Calculated properties

| Formula | Symmetry | System | observed | Theory | Result |
|---|---|---|---|---|---|
| trigonal Li3Pd2Tl4 intermetallic | P-3m1 | (01-11) surface | - | r2SCAN meta-GGA | WF 3.4 eV |
| KMoF4 | P21/c | - | - | r2SCAN meta-GGA | mean atomic volume 16 A^3/atom |
| HgS | C2/c | temperature: 300 | - | Boltzmann equation in r2SCAN+rVV10 | BTE-calculated mean phonon thermal conductivity κph at 300 K using the r²SCAN functional 1.44 W m⁻¹ K⁻¹; lattice thermal conductivity along the least conductive direction at 300 K (BTE, r2SCAN) 0.72 W m⁻¹ K⁻¹; ratio of largest to smallest principal lattice thermal conductivity at 300 K from the phonon Boltzmann equation at the r²SCAN level 3.69; average phonon linewidth-to-frequency ratio at 300 K from the Boltzmann transport equation with r2SCAN 5.76 %; relative coherence contribution to the lattice thermal conductivity at 300 K (BTE, r2SCAN) 6.88 % |
| AlAsO4 | Cmmm | temperature: 300, grain: 20 | - | Boltzmann equation in PET-MAD, on a structure that the potential relaxed and DFT didn't | Tr(κL)/3 at 300 K (BTE, ML interatomic potential) 45.19 W m⁻¹ K⁻¹; lattice thermal conductivity (LTC) along the highest-LTC direction, MLFF-based BTE, 300 K 63.06 W m⁻¹ K⁻¹; lowest directional lattice thermal conductivity at 300 K from the Boltzmann transport equation with a machine-learning interatomic potential 24.57 W m⁻¹ K⁻¹; MLIP-based Boltzmann-transport lattice thermal conductivity anisotropy (highest/lowest direction) at 300 K 2.57; average lattice thermal conductivity without isotope scattering at 300 K from the Boltzmann transport equation with a machine-learned interatomic potential 45.29 W m⁻¹ K⁻¹; phonon ⟨Γ/ω⟩ at 300 K (MLIP, BTE) 0.83 % |
| cubic GeClF | P2_13 | gap: HSE06, wavelength: 193, period: 100, width: 30, height: 100 | - | Meep, on r2SCAN with the gap of HSE06 | wire-grid extinction ratio (ER) at λ = 193 nm 23.5 dB; optical transmission through the wire-grid polarizer (WGP) at 193 nm 42 % |
| chalcopyrite MgSiN2 | - | - | - | TASK | calculated energy difference ΔEg between the smallest direct and fundamental band gaps in TASK 0.23 eV |
| monoclinic CsInSb4 (cesium indium antimonide) | C2 | - | - | r2SCAN meta-GGA | bulk modulus K 14 GPa |
| Ho8Bi3O8Te | C2/m | - | - | r2SCAN meta-GGA | ΔHf -3.1 eV atom⁻¹ |
| Sr2CaHgHf2ZrTiO12 | P1 | temperature: 300 | - | HSE06 hybrid DFT | c-axis lattice thermal conductivity at 300 K from the Boltzmann transport equation with HSE06 1.68 W m⁻¹ K⁻¹ |
| monoclinic Si3N4 | P2/m | - | Si3N4 (amorphous): density 3.1 g/cm³; Si3N4 (α, P31c): cohesive energy 3993.2 kJ/mol | r2SCAN meta-GGA | D_calc 2.98 g/cc; E_hull (compound itself excluded from the hull) 55 meV/atom; cohesive energy 5.96 eV atom⁻¹ |
| rhombohedral SbSiTe3 | R-3 | (0001) surface | - | r2SCAN+rVV10 | ionisation energy 5.0 eV |
| ZrSnN2 | R3m | - | - | r2SCANh | calculated direct band gap 2.64 eV; D_calc 5.97 g/cc; E_hull (compound itself excluded from the hull) 322 meV/atom |
| Ti3Sn | Cmcm | - | - | r2SCAN meta-GGA | G-modulus 52 GPa; tensile modulus 137 GPa |
| Ba3GaAl5Si2O16 | P1 | - | - | r2SCAN meta-GGA | D_calc 3.77 g/cc; cohesive energy 6.16 eV atom⁻¹ |
| tetragonal Mn5Ge3O12 | I4_1/a | - | - | r2SCAN+U | maximum magnetic moment on an individual atom 4.42 Bohr magnetons; saturation magnetisation μ_0M_s 0.00 T; ferromagnetic stabilization energy relative to the lowest competing magnetic order -1 meV per magnetic atom |
| orthorhombic FePt2SbO8 | Immm | - | - | r2SCAN+U | mean atomic volume 11 A^3/atom |
| tetragonal LiFeP (lithium iron phosphide) | P4/nmm | - | - | DFT (PBEsol) | G-modulus 54 GPa; tensile modulus 133 GPa |
| monoclinic CoGeO3 | C2/c | - | ordered moment 2.86 μB (single crystal, for Co, 3 K, single-crystal neutron diffraction) | r2SCAN+U | maximum magnetic moment on an individual atom 2.62 Bohr magnetons; saturation magnetisation μ_0M_s 0.00 T; ferromagnetic stabilization energy relative to the lowest competing magnetic order -4 meV per magnetic atom |
| rhombohedral CdGa4ON4 | R3m | - | - | r2SCANh | calculated Eg 1.4 eV |
| tetragonal ScTi4N4 (scandium titanium nitride) | I4/m | - | - | r2SCAN meta-GGA | D_calc 4.94 g/cc; E_hull (compound itself excluded from the hull) 38 meV/atom; cohesive energy 6.48 eV atom⁻¹; total DOS at the Fermi energy 0.32 per eV per atom |
| Bi3Ir8Sb5Se5S3 | R3 | - | - | r2SCAN meta-GGA | mean atomic volume 20 A^3/atom |
| InS | Fm-3m | - | - | r2SCAN meta-GGA | bulk modulus K 66 GPa |
| Ba6PdTi2O11 | Immm | - | - | r2SCAN+rVV10 with independent particles and HSE06's gap, at long wavelengths | IPA birefringence Δn(0) in the static limit 0.091; static refractive index in the independent-particle approximation 2.13 |
| cubic RhSbSe | P2_13 | - | - | HSE06 hybrid DFT | calculated Eg 1.2 eV |